DFT results

- B2 AlRu: GGA-PBEsol atomic volume 13 Å^3/atom [measured: volume = 13.39 Å³/atom (diffraction)]
- HgVAl₄Se₈ (F4̄3m): PET-OMat-S (machine-learned potential) atomic volume 23 Å^3/atom
- ZrWC2 (R-3m): LDA atomic volume 11 Å^3/atom
- Ge₂Sb₂Te₅ (Cm), +1.5% uniaxial strain along [001]: r²SCAN atomic volume 32 Å^3/atom
- Ga₃BSb₄ (R3m): WC atomic volume 26 Å^3/atom
- PbZnTe₂ (P6̄m2), at 2 GPa: PBE+D3(BJ) atomic volume 33 Å^3/atom
- CdZn₂Se₃ (P3m1): PET-OMat-S+D3(BJ) (machine-learned potential) atomic volume 25 Å^3/atom
- Nb3ReS4Se4 (P3m1): PBE+D3(BJ) atomic volume 19 Å^3/atom
- ordered SrHf₀.₅Ti₀.₅O₃ (P4/mmm): GGA-PBEsol atomic volume 13 Å^3/atom
- 4H-SnS₂ (P6₃mc): PBE+D3(BJ) atomic volume 23 Å^3/atom
- ordered Sn₀.₂₅Si₀.₇₅O₂ (C2), -3.6% biaxial strain in the (001) plane: GGA-PBEsol atomic volume 15 Å^3/atom
- ZrMoO₅ (Pm), +1% biaxial strain in the (010) plane: GGA-PBE atomic volume 14 Å^3/atom
- zincblende Si₀.₅Ge₀.₅ (F4̄3m), -0.75% biaxial strain in the (001) plane: GGA-PBE atomic volume 22 Å^3/atom
- ordered In₀.₅Al₀.₅P₀.₅As₀.₅ (P3m1): PET-OMAD-S (machine-learned potential) atomic volume 24 Å^3/atom
- Cd2ZnSSe2 (I-4m2): MACE-MPA-0 (machine-learned potential) atomic volume 27 Å^3/atom
- Cd₂ZnTe₃ (I4̄m2), -3% biaxial strain in the (001) plane: PW91 atomic volume 34 Å^3/atom
- ordered Ga₀.₂₅Al₀.₇₅N (Pmm2): MACE-MPA-0 (machine-learned potential) atomic volume 10 Å^3/atom
- Cd₂MgSSe₂ (I4̄m2): SevenNet-l3i5 (machine-learned potential) atomic volume 28 Å^3/atom
- L12 Pt₃Ga: LDA atomic volume 14 Å^3/atom [measured: Pt3Ga (P4/mbm): volume = 14.76 Å³/atom (diffraction)]
- CsSnClBr₂ (P4/mmm): MACE-MPA-0+D3(BJ) (machine-learned potential) atomic volume 37 Å^3/atom
- Al2PN (R3m): PBE+D3(BJ) atomic volume 15 Å^3/atom
- AuGaTe₂ (P3̄m1): GGA-PBEsol atomic volume 24 Å^3/atom
- InGaAlSb₃ (P3m1): PET-OMat-S+D3(BJ) (machine-learned potential) atomic volume 31 Å^3/atom
- In4GaAsSb4 (R-3m), at 2 GPa: PET-OMat-S (machine-learned potential) atomic volume 26 Å^3/atom